Computed values

Crystal; Space group; Functional; Remark; Result; measured
cubic SiB6; -; vdW-DF3-opt2; -; V/N 10.0 A^3/atom; volume 10.06 Å³/atom (diffraction)
Sr2SnS3F2; Pnma, orthorhombic; rev-vdW-DF2; -; formation enthalpy -2.31 eV atom⁻¹; -
O'3-NaNiO2; -; rVV10; -; K_0 117 GPa; bulk modulus 119.6 GPa (monoclinic Jahn-Teller distorted layered, 290 K, high-pressure neutron powder diffraction)
tetragonal SrC2; I4/mmm, tetragonal; GGA-PBEsol; -; V/N 18.5 A^3/atom; volume 19.09 Å³/atom (diffraction)
OsSb2; Pnnm; r2SCANh; -; formation enthalpy -0.13 eV atom⁻¹; formation enthalpy -0.0767 eV/atom (powder, high-temperature direct synthesis calorimetry)
YBCO (Ba2YCu3O7); -; rev-vdW-DF2; -; spin contribution to the Cu magnetic moment 0.00 μB; -
FeGe2; I4/mcm, tetragonal; r2SCANh; -; "unit-cell edge length a 5.955 Å; lattice constant c 4.929 Å"; a = 5.9, c = 4.94 Å (tetragonal)
orthorhombic ZnGeN2; Pna21, orthorhombic; RPBE; -; "unit-cell edge length a 5.554 Å; lattice parameter b 6.552 Å; lattice constant c 5.289 Å"; a = 5.45 Å (powder, neutron diffraction, on the paper's own axes)
Cr23C6; Fm-3m, cubic; GGA-PBE; -; V/N 10.1 A^3/atom; volume 10.41 Å³/atom (diffraction)
AuSe; C2/m, monoclinic; RPBE; it relaxed far from the starting structure; calculated E_g 1.04 eV; band gap 0.6 eV (α, bulk)
Rh2S3; Pbcn; LAK; -; V/N 16.6 A^3/atom; volume 15.54 Å³/atom (diffraction)
Ba3Dy2P4S16; Pbcn, orthorhombic; r2SCAN+D3; -; "unit-cell edge length a 19.087 Å; lattice parameter b 10.240 Å; lattice constant c 12.593 Å"; a = 19.112, b = 10.265, c = 12.602 Å (293 K, diffraction, on the paper's own axes)